Simulation summary

C2HgN2 in I-42d, no. 122
functional: HSEsol
calculated smallest direct gap: 6.160 eV

Sc4Se3STe2 in C2, no. 5, -2% biaxial strain in the (010) plane
functional: HSE06
calculated smallest direct gap: 1.968 eV
energy relative to the unstrained cell: 8.701 meV/atom
mean in-plane stress, positive in tension: -2.706 GPa

MgZn3S4 in P3m1, on the lattice of MgCd3S4
functional: LDA
calculated smallest direct gap: 1.525 eV
observed: Zn0.75Mg0.25S (alloy, P63mc): band gap = 3.95 eV (film, 300 K, optical transmission)

AlTaO4 in C2/m
functional: vdW-DF
calculated smallest direct gap: 4.487 eV

Rb4Br3I in Cmmm
functional: evGW@r²SCAN
calculated smallest direct gap: 7.219 eV

NaMgAs in P-6m2
functional: MN12-SX
calculated smallest direct gap: 1.478 eV

ordered Ge0.25Si0.75C in P-4m2, no. 115, +3% uniaxial strain along [001]
functional: WC
calculated smallest direct gap: 1.571 eV

Cs2SeI4 in I4/mmm, +1.5% biaxial strain in the (001) plane
functional: LDA
calculated smallest direct gap: 1.455 eV

chalcopyrite CdSiAs2, +1% biaxial strain in the (100) plane
functional: HSE06
calculated smallest direct gap: 1.362 eV
energy relative to the unstrained cell: 1.502 meV/atom
mean in-plane stress, positive in tension: 0.994 GPa
observed: unstrained CdSiAs2 (I-42d): band gap = 1.55 eV

In4BP5 in R3m, no. 160
functional: MS1
calculated smallest direct gap: 0.238 eV

CsNa2YCl6 in R3, no. 146
functional: LDA
calculated smallest direct gap: 4.984 eV

β-V2O5 in P2_1/m, no. 11, -1.2% uniaxial strain along [100]
functional: rVV10
calculated smallest direct gap: 1.696 eV
observed: unstrained V2O5 (Pmmn): smallest direct gap = 2.3 eV (powder, diffuse reflectance)

Ba2SrCaTe4 in P2/m, no. 10
functional: HSE06
calculated smallest direct gap: 2.297 eV

Cs2AuCl in R3m, no. 160
functional: HSE06
calculated smallest direct gap: 3.604 eV

MgZn2O3 in P3m1, no. 156, +2% biaxial strain in the (0001) plane
functional: HSE06
calculated smallest direct gap: 2.782 eV
observed: MgZn2O3 (alloy, P63mc): band gap = 3.99 eV (film, optical transmission)

KAgF6 in R-3m, at 3 GPa
functional: r²SCAN
calculated smallest direct gap: 1.867 eV

double perovskite Sr2AlTaO6 in Fm-3m, no. 225, at 5 GPa
functional: DD-PBE0
calculated smallest direct gap: 5.780 eV

CdMg2ZnSeTe3 in Amm2, no. 38
functional: vdW-DF3-opt1
calculated smallest direct gap: 0.589 eV

Cs2Al2P2S in C2/m, -1% biaxial strain in the (001) plane
functional: HSE12s+SOC
calculated smallest direct gap: 2.763 eV
energy relative to the unstrained cell: 1.491 meV/atom
mean in-plane stress, positive in tension: -0.871 GPa

AgGaGeSe4 in I-4, no. 82
functional: GW (G0W0@HSE06)
calculated smallest direct gap: 2.585 eV
observed: Ag0.5Ga0.5Ge0.5Se2 (alloy, I-42d): band gap = 1.86 eV

Mg2CdZnTe4 in I-42m, no. 121
functional: r²SCAN
calculated smallest direct gap: 2.075 eV

ordered Sn0.5Ge0.5O2 in P2/c, no. 13
functional: r²SCAN+D3(BJ)-ATM
calculated smallest direct gap: 2.493 eV

K2PbSnP2 in P3m1, no. 156
functional: HSE12s
calculated smallest direct gap: 1.056 eV

Na2InI3 in Immm, no. 71
functional: r²SCAN
calculated smallest direct gap: 2.678 eV